DFT results

DFT-PBE run on B1 LiCl, at 4 GPa finished: V/N = 15.4 Å³/atom; vs experimental value: LiCl (Fm-3m) at ambient pressure: volume 17.00 Å³/atom (diffraction)
DFT (LDA) run on α-GeTe in R3m, at 4.5 GPa finished: V/N = 23.6 Å³/atom; vs experimental value: GeTe (Fm-3m) at ambient pressure: volume 27.16 Å³/atom (diffraction)
MACE-MPA-0 (machine-learned potential) run on tetragonal LiNiBC in P4/nmm finished: V/N = 9.6 Å³/atom
DFT (r2SCAN) run on α-B in R-3m finished: V/N = 7.2 Å³/atom; vs experimental value: volume 7.32 Å³/atom (diffraction)
DFT (LDA) run on vacancy-ordered double perovskite Cs2TeI6, at 2 GPa finished: V/N = 38.1 Å³/atom
DFT (LDA) run on rock-salt MgSe finished: V/N = 19.6 Å³/atom
DFT (LDA) run on rock-salt TaC, at 4 GPa finished: V/N = 10.6 Å³/atom; vs experimental value: TaC (Fm-3m) at ambient pressure: volume 11.04 Å³/atom (diffraction)
DFT-PBE run on tetragonal ordered Hf0.5Zr0.5C in P4/mmm finished: V/N = 12.7 Å³/atom
DFT-PBEsol run on zinc-blende GaAs in F-43m, -2.4% uniaxial strain along [110] finished: V/N = 22.7 Å³/atom; vs experimental value: unstrained GaAs (F-43m): volume 22.59 Å³/atom (diffraction)
DFT-PBEsol run on rock-salt HfC in Fm-3m finished: V/N = 12.2 Å³/atom
DFT (LDA) run on trigonal Au-Cu-In compound AuCuIn2 in P-3m1 finished: V/N = 19.3 Å³/atom
PET-OMAD-S (machine-learned potential) run on CsCl-type LaCd in Pm-3m finished: V/N = 29.0 Å³/atom; vs experimental value: volume 29.66 Å³/atom (diffraction)
AM05 run on B2 IrAl in Pm-3m finished: V/N = 13.3 Å³/atom
bond-order (force field) run on cubic ZnTe, -1% biaxial strain in the (110) plane finished: V/N = 27.1 Å³/atom; vs experimental value: unstrained ZnTe (F-43m): volume 28.08 Å³/atom (diffraction)
DFT-PBEsol run on trigonal magnesium beryllium nitride (MgBe2N2) in P-3m1, at 1.5 GPa finished: V/N = 7.5 Å³/atom; vs experimental value: MgBe2N2 (P-3m1) at ambient pressure: volume 7.70 Å³/atom (diffraction)
DFT-PBEsol run on zinc-blende CdTe in F-43m, at 1 GPa finished: V/N = 33.4 Å³/atom; vs experimental value: CdTe (F-43m) at ambient pressure: volume 34.01 Å³/atom (diffraction)
DFT-PBE run on YGaN2 in P-4m2 finished: V/N = 14.9 Å³/atom
DFT (r2SCAN) run on tetragonal hafnium niobium nitride (HfNbN) in P4/nmm finished: V/N = 14.1 Å³/atom
rev-vdW-DF2 run on trigonal calcium magnesium antimonide (CaMg2Sb2) in P-3m1 finished: V/N = 29.1 Å³/atom; vs experimental value: volume 28.51 Å³/atom (diffraction)
DFT (r2SCAN) run on B2 W0.5Mo0.5 finished: V/N = 15.8 Å³/atom
DFT (r2SCAN) run on tetragonal zirconium silicide (Zr2Si) in I4/mcm finished: V/N = 19.4 Å³/atom; vs experimental value: volume 19.29 Å³/atom (diffraction)
TPSS run on PtS in P42/mmc finished: V/N = 18.9 Å³/atom; vs experimental value: volume 18.36 Å³/atom (diffraction)
DFT (LDA) run on tetragonal Al2BAs3 in I-4m2, -1.5% biaxial strain in the (110) plane finished: V/N = 18.9 Å³/atom
DFT-PBEsol run on cubic ordered K0.25Na0.75F in Pm-3m finished: V/N = 14.5 Å³/atom